DFT results

Formula & Space group & System & Functional & Result & observed \\
\hline
vanadia (V$_{2}$O$_{5}$) & I4/mmm & - & PBEsol & lattice constant a 4.934 Å; lattice constant c 8.749 Å; density 2.836 g/cm³; mean distance to the nearest neighbour 1.776 Å & V2O5 (Pmmn): density = 3.35 g/cm³ (298 K) \\
PtMgSr$_{3}$O$_{6}$ & R$\bar{3}$c & - & PBE & lattice constant a 9.729 Å; lattice constant c 11.23 Å; density 6.257 g/cm³; mean distance to the nearest neighbour 2.182 Å; shortest distance from Sr to its first shell of neighbours 2.489 Å; longest distance from Sr to its first shell of neighbours 2.754 Å & a = 9.643, c = 11.111 Å (293 K, diffraction) \\
Zr$_{2}$PbBaO$_{6}$ & Amm2 & +1.2% (001) biaxial strain & PBEsol & lattice constant a 4.208 Å; lattice constant b 8.457 Å; lattice constant c 8.296 Å; density 7.007 g/cm³; mean distance to the nearest neighbour 2.187 Å; shortest distance from O to its first shell of neighbours 2.018 Å & - \\
Na2CO3 & C2/m & - & r2SCAN & lattice constant a 8.797 Å; lattice constant b 5.278 Å; lattice constant c 5.925 Å; density 2.629 g/cm³; mean distance to the nearest neighbour 1.661 Å; β of the conventional cell 103.3 ° & a = 8.905, b = 5.237, c = 6.045 Å (on the paper's own axes), density = 2.533 g/cm³ (monoclinic, 293 K) \\